Computed values

According to PET-OMat-S (machine-learned potential), sederholmite (nickel selenide) has an average volume per atom of 15.4 A^3/atom. Experimentally, it has a volume of 15.55 Å³/atom (diffraction). According to DFT (LDA), wurtzite cadmium selenide has an average volume per atom of 27.2 A^3/atom. Measurements on it find a volume of 28.05 Å³/atom (diffraction). At the PET-OMAD-S (machine-learned potential) level, ScAg2In in Fm-3m shows an average volume per atom of 18.6 A^3/atom. In the lab, it shows a volume of 18.97 Å³/atom (diffraction). At the DFT-r2SCAN level, L12 ScGa3 in Pm-3m (under biaxial strain of -0.75% in the (111) plane) shows an average volume per atom of 16.8 A^3/atom. In the lab, unstrained ScGa3 (Pm-3m) shows a volume of 17.17 Å³/atom (diffraction). According to PET-OMAD-S (machine-learned potential), CaRh2P2 in I4/mmm has an average volume per atom of 15.3 A^3/atom. At the DFT-PBEsol level, rock-salt YS in Fm-3m (-1% uniaxial strain along [110]) shows an average volume per atom of 20.3 A^3/atom. As measured, unstrained YS (Fm-3m) has a volume of 20.65 Å³/atom (diffraction). According to DFT-PBEsol, ScInN2 in R-3m (-2.4% biaxial strain in the (10-10) plane) has an average volume per atom of 11.5 A^3/atom. At the bond-order (force field) level, cubic cadmium telluride (under biaxial strain of -0.5% in the (001) plane) shows an average volume per atom of 33.9 A^3/atom. Experimentally, unstrained CdTe (F-43m) has a volume of 34.01 Å³/atom (diffraction). According to DFT-PBEsol, HfZrN2 in P4/mmm has an average volume per atom of 11.6 A^3/atom. According to MS2, zinc-blende SiGe has an average volume per atom of 21.4 A^3/atom. At the GFN1-xTB (tight binding) level, rock-salt titanium nitride in Fm-3m shows an average volume per atom of 9.2 A^3/atom. Experimentally, it has a volume of 9.49 Å³/atom (diffraction). At the DFT-PBEsol level, Cu3Au-type HfRh3 (under biaxial strain of -1.2% in the (001) plane) shows an average volume per atom of 14.6 A^3/atom. Experimentally, unstrained HfRh3 (Pm-3m) has a volume of 14.96 Å³/atom (diffraction). According to DFT (LDA), L12 Ag3Mg has an average volume per atom of 16.3 A^3/atom. Experimentally, it has a volume of 17.34 Å³/atom (diffraction). According to DFT-PBEsol, hcp lutetium (under 1 GPa pressure) has an average volume per atom of 27.0 A^3/atom. In the lab, Lu (P63/mmc) at ambient pressure shows a volume of 29.69 Å³/atom (diffraction). According to DFT-r2SCAN, CsCl-type cesium bromide has an average volume per atom of 40.4 A^3/atom. According to DFT (LDA), hexagonal graphite (carbon) (under biaxial strain of +1.2% in the (0001) plane) has an average volume per atom of 8.8 A^3/atom. Experimentally, unstrained C (P63/mmc) has a volume of 8.82 Å³/atom (diffraction). At the DFT-PBE level, bcc lithium shows an average volume per atom of 20.3 A^3/atom. Experiment gives it a volume of 21.61 Å³/atom (293 K, diffraction). At the DFT-r2SCAN level, InBP2 in P-4m2 shows an average volume per atom of 17.8 A^3/atom. According to SevenNet-l3i5 (machine-learned potential), MgZn3O4 in P-43m has an average volume per atom of 12.4 A^3/atom. At the PET-OMat-S (machine-learned potential) level, CaNi2P2 in I4/mmm shows an average volume per atom of 14.3 A^3/atom. According to DFT-PBEsol, cubic indium phosphide in F-43m has an average volume per atom of 25.4 A^3/atom. Experiment gives it a volume of 25.27 Å³/atom (diffraction). According to DFT-PBEsol, CdInGaTe4 in I-4 has an average volume per atom of 32.6 A^3/atom. According to PW91, B32 LiCd has an average volume per atom of 19.0 A^3/atom. According to MS2, zinc-blende BP in F-43m has an average volume per atom of 11.6 A^3/atom. Experiment gives it a volume of 11.68 Å³/atom (diffraction).